DFT results

[PET-OMat-S (machine-learned potential)] tetragonal Cd6SnSe7 in I4/mmm, #139: wavenumber of the lowest-lying optical phonon at the Brillouin zone centre (negative if imaginary) = 25.74 cm^-1
[PW91] cubic NiFe in Pm-3m, #221: magnetic moment per atom = 1.76 μ_B/atom [measured: Fe0.5Ni0.5 (alloy, Fm-3m): saturation moment per atom = 1.69 μB (experimental value quoted from Swartzendruber et al.)]
[PBE+D3(BJ)] HfSSe in P3m1, -1% biaxial strain in the (0001) plane: V/N = 22.5 A^3/atom
[DFT (r2SCAN)] monoclinic LaSc2AlN4 in P2/m, #10, on the lattice of YSc2AlN4: θD^el = 659.1 K
[HSE06+D3(BJ)-ATM] Ga2PN in P-4m2: theoretical band gap Eg = 0.31 eV
[DFT (r2SCAN)] monoclinic YScIn2N4 in Pm, #6: electron effective mass m* = 0.26 m_e
[DFT (PBEsol)] trigonal W3MoCrN5 in P3m1, #156, +0.5% uniaxial strain along [0001]: mean transverse normal strain = -0.127 %
[WC] ScGaAl2S6 in R3 (remark: doubtful: it includes the strain energy of another functional's geometry): formation enthalpy = -1.16 eV atom⁻¹
[MACE-MPA-0 (machine-learned potential)] hexagonal RbCa4AsO3 in P-6m2, #187: V/N = 25.0 A^3/atom
[GLLB-SC] rhombohedral ZrSn3S8 in R-3m, #166: hole conductivity effective mass (directional harmonic mean) = 1.057 m_e
[optB88-vdW] rhombohedral La2Zn17 in R-3m, #166: D(E) averaged from about 0.4 eV below to about 0.4 eV above EF = 0.278 states/eV per atom
[PET-MAD-S 1.6 (machine-learned potential)] monoclinic Sc4In3YN8 in Pm, #6, -0.8% biaxial strain in the (001) plane: V/N = 12.0 A^3/atom
[DFT (LDA)] orthorhombic Pd3Au3Sn2 in Pmm2, #25: D(E) averaged from about 0.2 eV below to about 0.2 eV above EF = 0.410 states/eV per atom
[HSE06@PBE] ZnHfTa2O8 in P2: theoretical band gap Eg = 5.55 eV
[PET-MAD-S 1.6 (machine-learned potential)] orthorhombic CsY2CuS4 in Cmcm, #63 (remark: without LO-TO splitting): highest phonon wavenumber at q = 0 (without LO–TO splitting) = 327 cm^-1
[hybrid DFT (HSE06)] cadmoselite (cadmium selenide): theoretical Eg^dir = 1.625 eV [measured: band gap = 1.74 eV (α, 298 K)]
[PBE+D3(BJ)] hexagonal AlBNAs in P-6m2, #187: C33 = 37.13 GPa, C44 = 8.60 GPa
[DFT (PBEsol)] rhombohedral Al4GaN5 in R3m, #160, -0.8% biaxial strain in the (0001) plane: cell parameter a = 3.088 Å, c lattice constant = 38.24 Å, crystallographic density Dx = 3.909 g/cm³, ⟨dNN⟩ = 1.892 Å, shortest Ga nearest-neighbour distance = 1.916 Å, longest Ga–neighbour distance in the first coordination sphere = 1.951 Å
[DFT (PBE)] NaMnO2 in P-1: highest spin magnetic moment among all atomic sites = 3.428 μ_B [measured: ordered moment = 2.92 μB (for Mn, neutron powder diffraction)]
[SCAN] cubic Ta6AgAl in Pm-3, #200: D(E) averaged from about 0.2 eV below to about 0.2 eV above EF = 1.258 states/eV per atom
[PBE+D3(BJ)] trigonal Sn4S6SeTe in P3m1, #156: V/N = 23.0 A^3/atom
[DFT (r2SCAN)] orthorhombic bismuth oxybromide (BiOBr) in Pnma, #62, +0.75% biaxial strain in the (001) plane: static relative permittivity = 26.4
[DFT (r2SCAN)] Co2Si-type dinickel germanide, -3% biaxial strain in the (100) plane, other dimensions held: D(E) averaged from about 0.4 eV below to about 0.4 eV above EF = 0.413 states/eV per atom
[HSE06@PBE] WMoSeTe3 in P3m1, at 1 GPa: theoretical Eg^dir = 1.316 eV
[rev-vdW-DF2] tetragonal Fe2SSe in P4mm, #99: formation enthalpy = -0.46 eV atom⁻¹
[DFT (PBE)] VCrCl6, sheet, +0.5% uniaxial strain in its plane, at right angles to a shortest lattice vector: highest spin magnetic moment among all atomic sites = 3.019 μ_B
[DFT (PBE)] SnCoPF in P4/mmm: polycrystalline longitudinal elastic wave velocity vl = 4.300 km/s, S-wave velocity of the polycrystalline material = 2.320 km/s, θD^el = 296.0 K
[DFT (PBE)] monoclinic CdZn3O4 in Cm, #8, -1% uniaxial strain along [100]: V/N = 13.4 A^3/atom
[PET-OMat-S+D3(BJ) (machine-learned potential)] indium phosphide (InP), +2.4% uniaxial strain along [001]: V/N = 25.7 A^3/atom [measured: unstrained InP (F-43m): volume = 25.41 Å³/atom (diffraction)]
[HSE06@PBE] CaBe2As2 in P-3m1, -2% uniaxial strain along [0001]: theoretical Eg^dir = 2.537 eV
[hybrid DFT (HSE06)] Bi2SeTe2, sheet: theoretical Eg^dir = 1.781 eV
[LAK] TaNbAs2 in Imm2, +2.4% biaxial strain in the (100) plane: strain-induced change in total energy = 16.03 meV/atom, ⟨σ∥⟩ (tension positive) = 5.830 GPa